Calculated properties

Within r2SCAN, Ra substituting for K in KBe2BO3F2 (R32) (1 in 4) is found to have a unit-cell parameter a of 4.439 angstrom, a cell parameter along the c axis of 19.53 angstrom, an average bond length at the dopant site (6 nearest neighbors) of 2.785 angstrom and a per-atom volume change ΔV/V_0 of 6.456 %.
Within HSE06, Au1 Br6 Cs2 Cu1 (I4/mmm, #139) is found to have a unit-cell parameter a of 7.830 angstrom, a cell parameter along the c axis of 11.58 angstrom, a theoretical density of 4.702 g/cc, a mean nearest-neighbor separation of 2.704 angstrom and a shortest interatomic distance of 2.275 angstrom.
Within r2SCAN+D3(BJ), Ga substituting for Sn (site 1 of 2) in Sn2PtS3Se3 (P3m1) (25% Ga) is found to have a unit-cell parameter a of 3.669 angstrom, a cell parameter along the c axis of 17.19 angstrom, an average bond length at the dopant site (6 nearest neighbors) of 2.551 angstrom and a per-atom volume change ΔV/V_0 of -3.271 %.
Within PBEsol, Al3 As2 P1 (Imm2, #44) is found to have a unit-cell parameter a of 3.966 angstrom, a b lattice parameter of 11.90 angstrom, a cell parameter along the c axis of 5.609 angstrom, a theoretical density of 3.284 g/cc, a mean nearest-neighbor separation of 2.401 angstrom and an average distance between P and its 4 nearest neighbours of 2.381 angstrom.
Within r2SCAN+D3(BJ), a bismuth dopant on a titanium site (BiTi) (next to 3 S and 3 Se) in Pt3 S5 Se5 Ti2 (P1, #1) (1 out of 4) is found to have a unit-cell parameter a of 3.637 angstrom, a b lattice parameter of 8.286 angstrom, a cell parameter along the c axis of 11.20 angstrom, an average bond length at the dopant site (6 nearest neighbors) of 2.744 angstrom and a per-atom volume change ΔV/V_0 of 2.299 %.
Within r2SCAN, As2 Ga6 P3 Sb1 (Pmm2, #25) is found to have a unit-cell parameter a of 3.985 angstrom, a b lattice parameter of 3.986 angstrom and a cell parameter along the c axis of 16.90 angstrom.
Within r2SCAN, a copper dopant on an indium site (CuIn) in α′-Ag3In (1 out of 8) is found to have a unit-cell parameter a of 4.164 angstrom, an average bond length at the dopant site (12 nearest neighbors) of 2.881 angstrom and a per-atom volume change ΔV/V_0 of -1.507 %.
A nitrogen dopant on a sulfur site (NS) (site 3 of 3) in S1 Te1 (P1, #1) (1 out of 12) was studied in PBEsol, where its unit-cell parameter a equals 4.040 angstrom, its b lattice parameter equals 4.163 angstrom, its cell parameter along the c axis equals 10.31 angstrom, its avg. dopant–NN distance equals 1.602 angstrom and its per-atom volume change ΔV/V_0 equals -2.583 %.
Within r2SCAN, Al substituting for Si (site 7 of 8) in Hf3Ti5Si8 (Pm) (12.5% Al) is found to have a unit-cell parameter a of 6.704 angstrom, a b lattice parameter of 3.690 angstrom, a cell parameter along the c axis of 10.25 angstrom, an average bond length at the dopant site (9 nearest neighbors) of 2.673 angstrom and a per-atom volume change ΔV/V_0 of 1.645 %.
Within r2SCAN, a tungsten dopant on a niobium site (WNb) (next to 8 Nb) in Mo7 Nb9 (Pm-3m, #221) (1 out of 18) is found to have a unit-cell parameter a of 6.448 angstrom, an average bond length at the dopant site (8 nearest neighbors) of 2.789 angstrom and a per-atom volume change ΔV/V_0 of -0.315 %.
A cobalt dopant on a gallium site (CoGa) in Ti2GaC MAX phase (1 out of 8) was studied in PBEsol, where its unit-cell parameter a equals 3.032 angstrom, its cell parameter along the c axis equals 13.23 angstrom, its average bond length at the dopant site (12 nearest neighbors) equals 2.881 angstrom and its per-atom volume change ΔV/V_0 equals -1.332 %.
A chlorine dopant on a selenium site (ClSe) (site 2 of 4) in Hf2 Se8 Ta1 Ti1 (P2/m, #10) (1 out of 16) was studied in r2SCAN+D3(BJ), where its unit-cell parameter a equals 6.325 angstrom, its b lattice parameter equals 3.647 angstrom, its cell parameter along the c axis equals 12.36 angstrom and its per-atom volume change ΔV/V_0 equals 0.645 %.
A zinc dopant on a copper site (ZnCu) in Cu2 O2 Sr1 (I41/amd, #141) (1 out of 12) was studied in r2SCAN, where its unit-cell parameter a equals 5.473 angstrom, its cell parameter along the c axis equals 9.803 angstrom, its average bond length at the dopant site (2 nearest neighbors) equals 1.962 angstrom and its per-atom volume change ΔV/V_0 equals 0.591 %.
Within r2SCAN, wurtzite InSb (P63mc) is found to have a unit-cell parameter a of 4.623 angstrom and a cell parameter along the c axis of 7.610 angstrom. When InSb (P63mc) is measured, a = 4.571, c = 7.522 Å (nanostructure, X-ray diffraction).
Fe11 Si5 (Pm-3m, #221) was studied in r2SCAN, where its unit-cell parameter a equals 5.535 angstrom.
O1 Ti6 (C2/m, #12) was studied in r2SCAN, where its unit-cell parameter a equals 5.102 angstrom, its b lattice parameter equals 8.837 angstrom and its cell parameter along the c axis equals 4.729 angstrom.